Simulation summary

According to rev-vdW-DF2, WS2 in P-6m2 (at 3 GPa) has a volume of 18.6 Å³/atom. When WS2 (R3m) at ambient pressure is measured, the volume is 17.74 Å³/atom (diffraction). According to DFT-PBEsol, HfVO4 in C2/m (+2.4% biaxial strain in the (001) plane, other dimensions held) has a hole mass (harmonic mean over directions) of 4.315 m_e, a largest spin moment on one atom of 0.980 μB, an energy relative to the unstrained cell of 15.65 meV/atom and a mean in-plane stress, positive in tension of 8.073 GPa. According to MACE-MPA-0 (machine-learned potential), MoNbCN in C2/m has a lowest optical phonon at the zone centre (negative if imaginary) of -59.29 cm⁻¹. At the DFT-r2SCAN level, TiGe2 in I4/mmm shows a density of states within about 0.2 eV of the Fermi level of 0.871 states/eV per atom and a mean Fermi velocity of 4.572 10⁵ m/s. According to DFT-PBEsol, Sn2Hg3Se2Te3 in C2/m has a density of states within about 0.2 eV of the Fermi level of 0.298 states/eV per atom. At the DFT (LDA) level, IrCo5 in C2/m (remark: doubtful) shows a volume of 10.6 Å³/atom. At the MACE-MPA-0+D3(BJ) (machine-learned potential) level, CsMg4SbP2 in P4/mmm shows a shear modulus (Hill average) of 19.96 GPa, a Young's modulus (Hill average) of 48.64 GPa, an elastic constant C11 of 69.00 GPa, an elastic constant C12 of 11.22 GPa, an elastic constant C13 of 13.16 GPa and an elastic constant C33 of 48.84 GPa. According to DFT-r2SCAN, AuGaS2 in P42/m has an electron effective mass of 1.08 m_e.